formula, space group, system, functional, remark, result, observed
UOsAl, Cmcm, -, r2SCAN meta-GGA, -, magnetic moment 0.00 μB per atom, -
cubic BaF6Zr, "Fm-3m, No. 225", -, r2SCAN meta-GGA, -, centre of the filled Ba p states -7.90 eV, -
3R-MoTe2, R3m, -, r2SCAN+D4, -, density 7.47 g/cm³; energy above competing phases -77 meV/atom, "MoTe2 (hexagonal, P63/mmc): density = 7.7 g/cm³ (298 K)"
rhombohedral In2S3, "R-3c, No. 167", -, the RPA on formation and cohesion (on PBEsol's orbitals), -, cohesive energy by the RPA 3.24 eV per atom, In2S3 (I41/amd): cohesive energy = 3.45 eV per atom (heats of formation)
rhombohedral InO6Sr2Ta, "R32, No. 155", -, r2SCAN meta-GGA, -, volume 13.5 Å³ per atom, InO6Sr2Ta (C2/m): volume = 13.61 Å³/atom (diffraction)
monoclinic Ge2NiY2, "C2/m, No. 12", -, r2SCAN meta-GGA, the magnetic order is undecided, magnetic moment 0.12 μB per atom, -
hexagonal Li2O, "P-62m, No. 189", -, HSE06 hybrid DFT, -, calculated band gap 7.02 eV, Li2O (Fm-3m): band gap = 8.0 eV
orthorhombic As2Cs3Zr, "Ibam, No. 72", -, r2SCAN+rVV10, -, volume 39.7 Å³ per atom, -
La2CoMnO6, R-3, transition: Curie, "r2SCAN+U fit to orders, mean field", -, mean-field Curie temperature by the fit to orders 355 K, -
monoclinic LiNa5O3, "C2/m, No. 12", -, DFT (PBE), -, formation energy -1.26 eV per atom, -
K4CuO4, P-421c, -, r2SCAN meta-GGA, -, density 2.92 g/cm³; energy above competing phases 126 meV/atom; cohesive energy 3.17 eV/atom, -
monoclinic F8MnSb, "C2, No. 5", -, HSE06 hybrid DFT, -, volume 14.3 Å³ per atom, -